| Crystal | Symmetry | System | expt. | Theory | Remark | Highest zone-center phonon frequency [cm-1] |
|---|---|---|---|---|---|---|
| ZrVSi2 | R-3m | - | - | DFT-PBE | without LO-TO splitting | 388 |
| hcp Sc | P63/mmc | at 3 GPa | Sc (P63/mmc) at ambient pressure: highest zone-centre phonon = 230.5 cm⁻¹ (inelastic neutron scattering) | PET-OMat-S (machine-learned potential) | without LO-TO splitting | 245 |
| ThBi | Pm-3m | on the lattice of ThSb | - | DFT (r2SCAN) | without LO-TO splitting | 110 |
| triclinic KBH8O7 | P-1, no. 2 | - | - | MACE-MPA-0+D3(BJ) (machine-learned potential) | without LO-TO splitting | 3605 |
| orthorhombic PtPdSi2 | Pmc21, no. 26 | - | - | PET-OMat-S (machine-learned potential) | without LO-TO splitting | 389 |
| orthorhombic GaIn2PAs2 | Imm2, no. 44 | - | - | DFT (LDA) | without LO-TO splitting | 330 |
| monoclinic NiCo3Ge2Si2 | Pm, no. 6 | - | - | PET-OMat-S (machine-learned potential) | without LO-TO splitting | 393 |
| Zn4Se3Te | P3m1 | - | - | SevenNet-0+D3(BJ) (machine-learned potential) | without LO-TO splitting | 219 |
| tetragonal TlTe | I4/mcm, no. 140 | - | - | PET-OMat-S (machine-learned potential) | without LO-TO splitting | 140 |
| rutile SnO2 | P42/mnm | +1.5% biaxial strain in the (110) plane | unstrained SnO2 (P42/mnm): highest zone-centre phonon = 781 cm⁻¹ (Raman) | DFT (r2SCAN) | without LO-TO splitting | 741 |
| C | Fd-3m | +2% biaxial strain in the (001) plane, other dimensions held | unstrained C (diamond, Fd-3m): highest zone-centre phonon = 1332 cm⁻¹ (single crystal, T2g, Raman) | DFT (LDA) | without LO-TO splitting | 1292 |
| tetragonal TaHfO4 | P-4m2, no. 115 | - | - | DFT-PBE | without LO-TO splitting | 650 |
| Sn2SiGeO8 | Cmmm | - | - | SevenNet-0 (machine-learned potential) | without LO-TO splitting | 793 |
| tetragonal ordered Zr0.5Hf0.5N | P4/mmm, no. 123 | - | - | PET-OMat-S (machine-learned potential) | without LO-TO splitting | 486 |
| hexagonal PbIrTh | P-62m, no. 189 | - | - | PET-OMat-S (machine-learned potential) | without LO-TO splitting | 156 |
| zinc-blende SiGe | F-43m | - | Si0.5Ge0.5 (diamond-type random alloy, Fd-3m): highest zone-centre phonon = 490 cm⁻¹ (film, 300 K, Raman scattering) | GFN1-xTB (tight binding) | without LO-TO splitting | 332 |